Formula; Symmetry; Case; Functional; Remark; WF [eV]; lab value
MnP-type IrSi; Pnma; (110) surface, 5.6 Å film; SOGGA; -; 4.85; IrSi (Pnma): work function 5.08 eV (photoemission in UHV)
Mg5Ni(101) surface; P4/mmm; t_film = 9.0 Å; DFT-LDA; -; 3.51; -
La3RuIn(10-10) surface; P63/mmc; t_film = 19.5 Å; BLYP; -; 1.95; -
AgGe2As3(010) surface; Cc; t_film = 18.3 Å; GGA-PBEsol; doubtful; 4.69; -
WVS4; Pmma; freestanding sheet, 1L; rev-vdW-DF2; -; 6.06; -
CaRhPtGa2(100) surface; P4/nmm; t_film = 4.2 Å; v2-sregTM; -; 3.93; -
La2PtAs2; P63/mmc; (10-10) surface, 7.5 Å film; GAM; -; 3.02; -
HfCoGe(001) surface; Pnma; t_film = 7.1 Å; r²SCAN; -; 3.82; -
Ta5Te2; I4/mmm; freestanding sheet, 1L; r2SCAN+D3(BJ); -; 3.82; -
RuIrCo3(010) surface; Imm2; t_film = 7.1 Å; r²SCAN; doubtful; 4.63; -
Ru3B(110) surface; Cmcm; t_film = 13.3 Å; GGA-PBEsol; -; 4.54; -
FeCoNi3(11-20) surface; R3m; t_film = 6.1 Å; DFT-LDA; -; 4.29; -
MgGa2; P63/mmc; (0001) surface, 3.4 Å film; optB86b-vdW; -; 4.30; -
ZrPt5Zn4(110) surface; P4/mmm; t_film = 6.1 Å; HSE; -; 4.46; -
TaZn8; I4/mmm; (100) surface, 12.3 Å film; HSE; -; 4.14; -
ZrPd2In; -; (110) film, about 9 Å thick, with Cd for the outermost In; GGA-PBEsol; -; 4.11; -
Ir2Al8Ge(010) surface; C2/m; t_film = 14.2 Å; HSE; -; 4.35; -
BaPdCuSb2(100) surface; P4/nmm; t_film = 9.3 Å; r2SCAN+SOC; -; 3.79; -
Sc2NiAl; -; thin (110)-oriented layer, about 9 Å thick, with magnesium in place of the outermost aluminum; HSE; doubtful: this k-mesh is coarse for a metal; 4.01; -
AuIn8Bi2; -; thin (100)-oriented layer, film thickness ~8 Å, plane indexed on the ordered lattice; v2-sregTM; -; 3.76; -
AgCuZn2(100) surface; I-4m2; t_film = 5.6 Å; r²SCAN; -; 4.37; -
HfZr2MoC4; R3m; (11-20) surface, 6.5 Å film; BLYP; -; 2.65; -
Ta5Mo4Co; -; (110) film, about 9 Å thick; r²SCAN; -; 4.74; -
TiNi2Al5; I4/mmm; (100) surface, 5.9 Å film; GGA-PBEsol; -; 4.53; -